Simulation summary

When Mn3Fe [Immm, #71] is calculated with DFT (r2SCAN), the bulk modulus is 90 GPa. We ran r2SCAN+rVV10 on La2O [P4/mmm] and found that its shear modulus μ is 32 GPa and its elastic modulus (E) is 84 GPa. When the AgCuHgGeTe4 (123) surface [I-4, #82] is calculated with r2SCAN+rVV10, the surface energy γ is 0.46 J/m². We ran r2SCAN+rVV10 on Y7Hg2Te2 [Imm2] and found that its E_form is -0.84 eV/atom. We ran hybrid DFT (HSE06) on ordered Cd0.25Zn0.75Te [P-43m, #215] and found that its mean atomic volume is 30.6 Å³/atom. We ran DFT (r2SCAN) on La2Rh4In3 [Cmce, #64] and found that its electron-phonon resistivity at 300 K along the direction of highest conductivity is 71.26 uOhm cm. We ran r2SCAN, for the best-conducting or the mean polarisation on Sc3Te4 [R3m, #160] (remark: above a zero of ε1 at 0.70 eV that is too damped to count) and found that its lowest plasmon energy for the most conductive or the average polarisation is 16.49 eV. We ran DFT (r2SCAN) on CaCu2SiTe3S [Cm, #8] and found that its calculated Kane energy at the minimum direct band gap is 0.44 eV. When Mg2PtSi [P63/mmc, #194] is calculated with DFT (r2SCAN), the ρ_calc is 6.70 g/cm3, the ΔE vs. competing phases is -12 meV atom⁻¹, the E_coh per atom is 4.11 eV/atom and the DOS at EF is 0.20 per eV per atom. We ran DFT (r2SCAN) on cubic perovskite PbTiO3 and found that its mean atomic volume is 12.2 Å³/atom. Measurements on PbTiO3 (P4mm) find a volume of 12.63 Å³/atom (diffraction). We ran Boltzmann equation in the hybrid HSE06 on cuprite (Cu2O) (temperature: 300) and found that its orientationally averaged κph at T = 300 K from the BTE with HSE06 force constants is 8.02 W/mK, its HSE06 Boltzmann-transport lattice thermal conductivity κl along the poorest-conducting direction at 300 K is 8.02 W/mK, its ratio of maximum to minimum directional lattice thermal conductivity at 300 K from the Boltzmann transport equation with HSE06 is 1.00, its HSE06 mean relative line width of the phonon modes at 300 K from the Peierls-Boltzmann equation is 1.25 % and its coherence (tunnelling) conductivity normalised to total κL at 300 K (HSE06 + BTE) is 1.99 %. In experiments on it, the thermal conductivity is 0.0558 W/(cm K), or 5.58 W/(m K) (299.6 K, 99.96% pure, large single crystal). We ran PBE0 on CsPbLaF6 [I4mm, #107] and found that its mean atomic volume is 19.4 Å³/atom. When Ba2HoTaO6 [I4/m, #87] is calculated with DFT (r2SCAN), the ρ_calc is 7.93 g/cm3 and the ΔE vs. competing phases is -90 meV atom⁻¹. When CoPbGe [F-43m, #216] is calculated with DFT (r2SCAN), the C* (CIE L*C*h) is 4, the lightness index L* is 80, the a* is 3, the b* value is 2, the lowest plasma energy ħω_p over all polarisations is 3.12 eV and the middle principal plasma frequency normalised by the highest is 1. When NaLiZn3O4 [Cm, #8] is calculated with DFT (r2SCAN), the calculated minimum vertical gap between the valence and conduction bands is 1.94 eV. When YSc2N3 [P-3m1, #164] is calculated with a photodiode's simulation (drift-diffusion, with HSE06's gap and AMSET on r2SCAN's bands), the QE at 355 nm is 100 %. When Zn2BeO3 [Imm2, #44] is calculated with hybrid DFT (HSE06), the calculated minimum vertical gap between the valence and conduction bands is 3.56 eV. When AlTa2O6 [Cmmm, #65] is calculated with DFT (r2SCAN), the net magnetic moment μ is 0.00 Bohr magnetons per atom. We ran r2SCAN with the coupling to phonons on Sc2TiN3 [Immm, #71] and found that its γ (r2SCAN, with SOC correction if any) is 4.79 mJ/(mol K²). When Zn2GeO4 [Pnma, #62] is calculated with HSE06, of the electrons alone, at long wavelengths, the refractive index anisotropy (Δn) is 0.013 and the refractive index (RI) is 1.751. Measurements on Zn2GeO4 (hexagonal, R-3) find a refractive index of 1.769 (at 589 nm, in the basal plane). When Ag4HfTe4 [I-42m, #121] is calculated with DFT (r2SCAN), the ρ_calc is 6.80 g/cm3 and the E_coh per atom is 3.36 eV/atom. We ran the Boltzmann equation for a metal (on r2SCAN's electron-phonon coupling, with PBEsol's spin-orbit correction) on YTaCo4B4 [P4/mmm, #123] and found that its conduction-electron mean free path at 300 K calculated with r2SCAN plus any correction for spin-orbit interaction is 5.4 nm, its phonon-limited electrical resistivity at 300 K (r2SCAN, including any spin-orbit correction) is 26.95 uOhm cm, its electrical resistivity of a square nanowire 8 nm wide at 300 K (r2SCAN, with any SOC correction) is 33.1 uOhm cm, its Drude momentum relaxation time of electrons at 300 K in r2SCAN, with any spin-orbit coupling correction included is 12.2 fs, its resistivity anisotropy ρ_max/ρ_min is 1.28 and its electron-phonon resistivity at 300 K along the direction of highest conductivity is 23.07 uOhm cm. When Cs2HgSbBr6 [Fm-3m] is calculated with r2SCAN+rVV10, the net magnetic moment μ is 0.00 Bohr magnetons per atom. When chalcopyrite MgSnP2 is calculated with perturbation theory (r2SCAN), the ε∞ (AMSET input) is 8.1.